formula & symmetry & system & method & remark & result & experiment \\
\hline
ZrSnSSe$_3$ & No. 156 & - & LAK & - & calculated largest energy gap near the Fermi level 0.857 eV; calculated occupied-unoccupied gap 0.857 eV & - \\
Pb2ZrTiO6 & I4mm & In substituting for Pb, 1 in 6 & DFT (PBE) & - & calculated largest energy gap near the Fermi level 0.571 eV; calculated occupied-unoccupied gap 0.000 eV & - \\
B20 RuSi & - & - & PW91 & - & calculated largest energy gap near the Fermi level 0.212 eV; calculated occupied-unoccupied gap 0.212 eV & band gap = 0.31 eV (activated resistivity) \\
ordered Cs$_{0.25}$Rb$_{0.75}$H & No. 221 & neutral v$_\text{H}$ defect (next to 2 Cs and 4 Rb), 32-atom cell & DFT (PBEsol) & - & calculated largest energy gap near the Fermi level 1.870 eV; calculated occupied-unoccupied gap 0.000 eV & - \\
SnGeSi$_2$O$_8$ & No. 1 & B$_\text{Si}$ defect (site 2 of 2), 1 in 4 & HSE06@PBE & - & calculated largest energy gap near the Fermi level 3.056 eV; calculated occupied-unoccupied gap 1.510 eV; net spin magnetization integrated over the cell 1 μ_B; largest local magnetic moment (spin contribution) 0.299 μ_B & - \\
gallium aluminum nitride (GaAl$_5$N$_6$) & No. 156 & - & DFT (PBEsol) & - & calculated largest energy gap near the Fermi level 2.779 eV; calculated occupied-unoccupied gap 2.779 eV & - \\
Zn$_2$SnGeO$_6$ & No. 146 & neutral Sn$_\text{Zn}$ defect (site 2 of 2), 40-atom cell & HSE06@PBE & - & calculated largest energy gap near the Fermi level 2.341 eV; calculated occupied-unoccupied gap 0.697 eV & - \\
Ge2SiN4 & Cc & In substituting for Ge (site 1 of 2), 1 in 8 & DFT (PBE) & - & calculated largest energy gap near the Fermi level 2.039 eV; calculated occupied-unoccupied gap 0.000 eV & - \\
Zn2GaAl3O8 & P1 & - & PBE0 & - & calculated largest energy gap near the Fermi level 4.915 eV; calculated occupied-unoccupied gap 4.915 eV & - \\
CuAu-ordered GaP$_{0.5}$As$_{0.5}$ & - & - & PBE+D3 & - & calculated largest energy gap near the Fermi level 0.896 eV; calculated occupied-unoccupied gap 0.896 eV & GaP0.5As0.5 (alloy, F-43m): band gap = 2.0 eV (300 K) \\
SnGe$_2$SeTe$_2$ & No. 156 & As$_\text{Te}$ defect (3-fold site), 1 in 8 & DFT (PBEsol) & - & calculated largest energy gap near the Fermi level 0.328 eV; calculated occupied-unoccupied gap 0.000 eV & - \\
yttrium scandium indium nitride (YSc$_2$In$_2$N$_5$) & No. 160 & Zr$_\text{Sc}$ defect (site 1 of 2), 16.7% Zr & DFT (PBEsol) & - & calculated largest energy gap near the Fermi level 0.552 eV; calculated occupied-unoccupied gap 0.000 eV & - \\
GeBiSbTe4 & - & neutral Te vacancy (next to 3 Bi and 3 Ge) in a sheet, 28-atom cell & r2SCAN meta-GGA & - & calculated largest energy gap near the Fermi level 0.409 eV; calculated occupied-unoccupied gap 0.409 eV & - \\
ordered AlSe$_{0.75}$S$_{0.25}$ & No. 156 & neutral v$_\text{Se}$ defect (site 3 of 3), 32-atom cell & HSE06 hybrid DFT & - & calculated largest energy gap near the Fermi level 1.281 eV; calculated occupied-unoccupied gap 1.281 eV & - \\
zinc-blende BP & F-43m & Ge substituting for P, 1 in 27 & DFT-LDA & doubtful: the moment doesn't fit the electron count, so bands are partly filled on this k-mesh & calculated largest energy gap near the Fermi level 1.053 eV; calculated occupied-unoccupied gap 0.000 eV & undoped BP (F-43m): band gap = 2.0 eV (298 K) \\
InGaAs2 & P3m1 & - & HSE06 hybrid DFT & - & calculated largest energy gap near the Fermi level 0.562 eV; calculated occupied-unoccupied gap 0.562 eV & Ga0.5In0.5As (alloy): band gap = 0.8 eV (polycrystal, 100 K, direct, n = 5e16 to 2.5e18 cm-3, photoconductivity) \\